DFT results

| Formula | Space group | System | Functional | Remark | Bulk modulus [GPa] | expt. |
|---|---|---|---|---|---|---|
| cubic ZrCu<sub>2</sub>In | Fm-3m | at 2 GPa | PET-OMAD-S (machine-learned potential) | - | 129 | - |
| trigonal Cd<sub>2</sub>MgS<sub>2</sub>Te | P3m1 | - | PET-OMat-S (machine-learned potential) | - | 45 | - |
| tetragonal VAl<sub>2</sub>F<sub>4</sub> | I4/mmm | - | MACE-MPA-0 (machine-learned potential) | - | 54 | - |
| rhombohedral Bi<sub>2</sub>ScAlO<sub>6</sub> | R3 | - | MACE-MPA-0 (machine-learned potential) | - | 94 | - |
| cubic LaNiSb | F-43m | - | PET-OMAD-S (machine-learned potential) | - | 83 | - |
| orthorhombic MgWO<sub>4</sub> (magnesium tungstate) | Cmcm | - | optPBE-vdW | - | 62 | MgWO4 (P2/c): bulk modulus 144 GPa (single crystal, high-pressure single-crystal diffraction of Macavei and Schulz) |
| BaCuGaSn2 | I4mm | - | DFT-PBEsol | - | 58 | - |
| orthorhombic CsKPdCl<sub>4</sub> | Pmmm | - | DFT (LDA) | - | 20 | - |
| orthorhombic ordered Be<sub>2</sub>Zr<sub>0.5</sub>Ti<sub>0.5</sub> | Immm | - | HISS | - | 130 | - |
| trigonal Ta<sub>3</sub>TiC<sub>2</sub>Sn<sub>2</sub> | P3m1 | - | PET-OMAD-S (machine-learned potential) | - | 163 | - |
| tetragonal NbVW | I4mm | - | DFT-PBEsol | - | 224 | - |
| tetragonal Na<sub>2</sub>MgGeTe<sub>4</sub> | I-4 | - | DFT-r2SCAN | doubtful: it relaxed to a cell whose proportions differ from the given one's by over 8% | 19 | - |